DFT results

SevenNet-l3i5 (machine-learned potential) gives Al5CoCu (space group Cm, #8) a compression modulus of 111 GPa. In the lab, ZnO (P63mc) shows a bulk modulus of 142.6 GPa (wurtzite, x-ray diffraction under pressure). GGA-PBE gives wurtzite ZnO (space group P63mc) a compression modulus of 128 GPa. GGA-PBE gives MgN2Zn2 (space group P-3m1, #164) a compression modulus of 126 GPa. PET-OMat-S (machine-learned potential) predicts that C4MoNbTi2 (space group R3m, #160) has a compression modulus of 280 GPa. r2SCAN+rVV10 predicts that germanane (GeH) (space group P-3m1, #164) (at the lattice parameters of SiH) has a compression modulus of 33 GPa. PET-OMat-S+D3(BJ) (machine-learned potential) predicts that BiCs2O4V (space group C2, #5) has a compression modulus of 23 GPa. SevenNet-0 (machine-learned potential) predicts that Ge2SSe3 (space group C2, #5) has a compression modulus of 15 GPa. r²SCAN predicts that ScInN2 (space group P4/mmm) has a compression modulus of 198 GPa.